Formula & Space group & Case & Method & Remark & Result & measured \\
\hline
(10$\bar{1}$0)-oriented CoNi$_{2}$Si$_{6}$ surface & P$\bar{3}$m1 & 9.8 Å film & GGA-PBEsol & doubtful & density of states within about 0.2 eV of the Fermi level 0.294 states/eV per atom & - \\
(11$\bar{2}$0)-oriented AgAsCa surface & P6$_{3}$/mmc & 4.4 Å film & r²SCAN & - & surface energy 0.85 J/m2 & - \\
MoS$_{4}$W & P$\bar{6}$m2 & neutral antisite W on the S sublattice (next to 3 Mo), 24-atom cell & rev-vdW-DF2 & - & net spin moment of the cell 2.002 μB; largest spin moment on one atom 1.313 μB & - \\
HfO$_{12}$Pb$_{4}$Ti$_{2}$Zr & I4mm & - & GGA-PBE & - & hole mass (harmonic mean over directions) 0.519 m_e & - \\
Na2MnN2 & P-3m1 & - & GGA-PBEsol & - & volume 13.4 Å³/atom & - \\
α-PbO2-type SnO2 & Pbcn & (100) surface, 9.5 Å film & r²SCAN & - & electron affinity 6.59 eV & SnO2 (rutile, P42/mnm): electron affinity 4.5 eV (approximate, from conduction band minimum versus vacuum) \\
HfTlAlBi₂ & P-4m2, No. 115 & germanium incorporated on the bismuth sublattice, 1/10 substitution & AM05 & - & density of states within about 0.4 eV of the Fermi level 0.638 states/eV per atom & - \\
(100)-oriented Co$_{4}$NiPt$_{2}$ surface & C2/m & 12.7 Å film & GGA-PBEsol & - & density of states within about 0.2 eV of the Fermi level 1.239 states/eV per atom; spin polarisation near the Fermi level -67.64 %; largest spin moment on one atom 1.911 μB & - \\
MgO$_{2}$Zn & Pmc2$_{1}$ & Y substitutional on Mg, 1 in 8 & vdW-DF-C09 & doubtful: it includes the strain energy of another functional's geometry & substitution energy -0.79 eV & - \\
PbSnO2 & P4mm & sheet, 1 layer & LDA & - & computed smallest direct gap 2.550 eV & - \\
(001)-oriented ramsdellite manganese dioxide surface & Pnma & 6.9 Å film & GGA-PBEsol & not the ground state & largest spin moment on one atom 2.788 μB & - \\
Mo2S3Se & C2/m & sheet, 2 layers & LDA & - & computed band gap 1.18 eV & Mo2S3Se (alloy, P63/mmc): optical gap 1.79 eV (1 layer, photoluminescence) \\
(11$\bar{2}$0)-oriented copper indium oxide surface & R3m & 6.9 Å film & GGA-PBEsol & doubtful: the gap is so narrow that the bands may be crossed or inverted & computed smallest direct gap 0.042 eV & - \\
indium arsenide & - & - & GGA-PBEsol & - & bulk modulus 56 GPa & bulk modulus 57.94 GPa \\
(010)-oriented HfO$_{8}$TiZr$_{2}$ surface & Cmmm & 10.3 Å film & PET-MAD-S 1.6 (machine-learned potential) & - & surface energy 1.20 J/m2 & - \\
NiAs-type scandium monotelluride & P6$_{3}$/mmc & S substitutional on Te, under +1% of biaxial strain in the (0001) plane, 12.5% S & r²SCAN & - & density of states within about 0.4 eV of the Fermi level 0.680 states/eV per atom & - \\
(100)-oriented Ge$_{5}$Si surface & Imm2 & 6.0 Å film, hydrogen-capped & LDA & - & ionization energy 4.30 eV & - \\
CdMgSSe & P3m1 & Al substitutional on Mg, 1 in 9 & GGA-PBEsol & - & computed widest gap near the Fermi level 1.579 eV; computed gap between filled and empty levels 0.000 eV & - \\
PtSn$_{2}$ & - & (111) film, about 11 Å thick & WC & - & computed band gap 0.00 eV & - \\
(010)-oriented Al$_{2}$N$_{3}$Ti surface & Pmmn & 6.1 Å film & GGA-PBEsol & - & mean distance to the nearest neighbour 2.010 Å; distance between the film's outermost nuclei 4.305 Å; shortest distance between two atoms 1.978 Å & - \\
(11$\bar{2}$0)-oriented CoPtSi$_{4}$ surface & R$\bar{3}$m & 7.7 Å film & MACE-MPA-0 (machine-learned potential) & - & surface energy 1.35 J/m2 & - \\
AlGaMgO$_{4}$ & R3m & neutral antisite Mg on the Al sublattice, 28-atom cell, from the pure elements & GGA-PBEsol & - & formation energy 2.55 eV & - \\
LaB6 & Pm-3m & Sr substituting for La, 1 in 4 & LAK & doubtful: it includes the strain energy of another functional's geometry & substitution energy 0.57 eV & - \\
Li7Sn2 & Cmmm & neutral Li-on-Sn antisite (next to 13 Li and 1 Sn), 36-atom cell, Sn-rich & PET-OMat-S (machine-learned potential) & - & formation energy 1.94 eV & - \\